Simulation summary

Ni5Si2 [Cccm], neutral Ni vacancy (12-fold site), 28-atom cell, Si-rich by r²SCAN => energy of formation 0.6 eV
(0001)-oriented BaPb$_{3}$ surface [R$\bar{3}$m], 14.3 Å slab by GGA-PBEsol (remark: doubtful) => density of states N(E) averaged over approximately E$_{F}$ ± 0.2 eV 0.454 states/eV per atom
(100)-oriented AgCuAl$_{2}$Se$_{4}$ surface [I$\bar{4}$2m], 11.2 Å slab by r2SCAN+D3(BJ) => E$_{vac}$ − E$_{CBM}$ 4.8 eV
(100)-oriented Co$_{3}$Pt$_{4}$Ni$_{2}$ surface [C2/m], 7.8 Å slab by HSE => calculated band gap 0.0 eV
V2Mo2Ge3Si5 [Amm2], Fe substituting for V (next to 3 Ge and 7 Si), 1 in 6 by LDA (remark: doubtful: it includes the strain energy of another functional's geometry) => substitutional energy 0.8 eV
PdTaF$_{6}$ [C2/m] by rVV10 => formation energy per atom -2.6 eV per atom
(001)-oriented Sc$_{3}$As$_{2}$S surface [Immm], 11.3 Å slab by AM05 (remark: doubtful: it includes the strain energy of another functional's geometry) => surface energy γ 1.5 J/m^2
Zn$_{2}$SiGeP$_{3}$Sb [P1] by GGA-PBEsol => formation energy per atom -0.2 eV per atom
(11$\bar{2}$0)-oriented Mn$_{2}$AuC surface [R$\bar{3}$m], 8.6 Å slab by WC => workfunction 4.0 eV
ScRh$_{2}$Si [I4/mmm] by HSE => density of states N(E) averaged over approximately E$_{F}$ ± 0.2 eV 0.204 states/eV per atom, mean Fermi velocity ⟨v$_{F}$⟩ 8.513 10⁵ m/s
(11$\bar{2}$0)-oriented Ru$_{5}$Ni$_{2}$ surface [R$\bar{3}$m], 5.3 Å slab by HSE03 => density of states N(E) averaged over approximately E$_{F}$ ± 0.2 eV 0.914 states/eV per atom
In4Al2P5Sb [P1], neutral In vacancy (site 3 of 4), 48-atom cell, from the pure elements by LDA (remark: doubtful: it includes the strain energy of another functional's geometry) => energy of formation 4.2 eV
ZrI2Cl [Ama2], Hf substituting for Zr, 1 in 8 by optB86b-vdW => density of states N(E) averaged over approximately E$_{F}$ ± 0.4 eV 0.583 states/eV per atom
NiAu$_{2}$Zn [P4/mmm], neutral $\mathrm{N_{i}}$, 32-atom supercell by HSE12s => density of states N(E) averaged over approximately E$_{F}$ ± 0.4 eV 0.275 states/eV per atom
BaSi2TeO8 [C2/m], Al substituting for Si, 1 in 6 by HSE => a-axis lattice constant 8.248 Å, lattice parameter b 5.308 Å, c-axis lattice parameter 7.952 Å, ⟨d⟩ from the doped site to its 4 NNs 1.747 Å, relative change in volume per atom 1.545 %
(11$\bar{2}$0)-oriented BaIrSbO$_{6}$ surface [P312], 5.3 Å slab by r2SCAN+D3(BJ) => E$_{vac}$ − E$_{CBM}$ 4.4 eV
alpha-Cu3V2O8 [P-1], (001) surface, 12.1 Å film by r²SCAN => calculated band gap 0.5 eV [experiment: bulk Cu3V2O8 (P-1): band gap = 2.18 eV (powder, diffuse reflectance)]
B-V2O5 [C2/c], Sn substituting for V, 1 in 12 by r²SCAN => substitutional energy 4.8 eV
Ir$_{4}$Co$_{5}$, film, in (110) orientation,, thickness ≈ 11 Å, indexed as {100} in the underlying cubic cell, Rh substituted for the outermost Co by PBEsol+DMFT => largest lasting magnetic moment of any d shell in the paramagnetic regime 0.473 μ_B, largest instantaneous d-shell magnetic moment 1.556 μ_B, mass enhancement factor 1.426
HfRuGa5 [P4/mmm], neutral C interstitial, 28-atom cell by r2SCAN+SOC => density of states N(E) averaged over approximately E$_{F}$ ± 0.4 eV 0.332 states/eV per atom
ScAgSn2Se4 [P2/m], Co substituting for Ag, 1 in 4 by r2SCAN+rVV10 => net μ$_{spin}$ per cell 2 μ_B, largest atomic spin magnetic moment 1.913 μ_B
LiH$_{2}$N, 2D sheet by LDA => calculated width of the largest electronic gap close to E$_{F}$ 2.832 eV, calculated E$_{LUMO}$ − E$_{HOMO}$ 2.832 eV
RaSrHfSnO$_{6}$ [F$\bar{4}$3m], $\mathrm{Nb_{Hf}}$, 1/4 substitution by HSE => net μ$_{spin}$ per cell 1 μ_B, largest atomic spin magnetic moment 0.757 μ_B
ε-HFeO2 [Pmn21], (100) surface, 8.3 Å film by GGA-PBEsol (remark: doubtful: the cell isn't fully relaxed) => density of states N(E) averaged over approximately E$_{F}$ ± 0.2 eV 0.495 states/eV per atom, spin polarisation near the Fermi level -12.15 %
CsTl$_{4}$I$_{5}$ [Immm] by r²SCAN => volume 47 Å³ per atom
NiAu$_{2}$ [C2/m] by HSE => density of states N(E) averaged over approximately E$_{F}$ ± 0.2 eV 0.257 states/eV per atom, spin polarisation near the Fermi level -14.14 %, largest atomic spin magnetic moment 0.960 μ_B
(10$\bar{1}$0)-oriented Y$_{6}$GaSn$_{2}$ surface [P$\bar{6}$2m], 14.2 Å slab by SevenNet-l3i5 (machine-learned potential) => surface energy γ 0.7 J/m^2
La$_{2}$Fe$_{2}$GeSi [P4mm], neutral $\mathrm{Fe_{i}}$, 24-atom cell, μ$_{i}$ = μ$_{i}$(pure element) by r²SCAN => energy of formation 2.3 eV
tetragonal lead titanate [P4mm], $\mathrm{Pt_{Ti}}$, 1/6 substitution by LDA (remark: doubtful: it includes the strain energy of another functional's geometry) => substitutional energy 8.1 eV
(100)-oriented Pb$_{2}$OF$_{2}$ surface [P4$_{2}$/nmc], 16.3 Å slab by GGA-PBEsol => E$_{vac}$ − E$_{CBM}$ 3.4 eV
(101)-oriented Ti$_{2}$Co surface [I4/mmm], 11.3 Å slab by BEEF-vdW (remark: doubtful: it includes the strain energy of another functional's geometry) => surface energy γ 2.3 J/m^2
Sr$_{2}$OsO$_{6}$ [P$\bar{3}$], $\mathrm{Sc_{Sr}}$, 1/6 substitution by GGA-PBEsol => substitutional energy -1.0 eV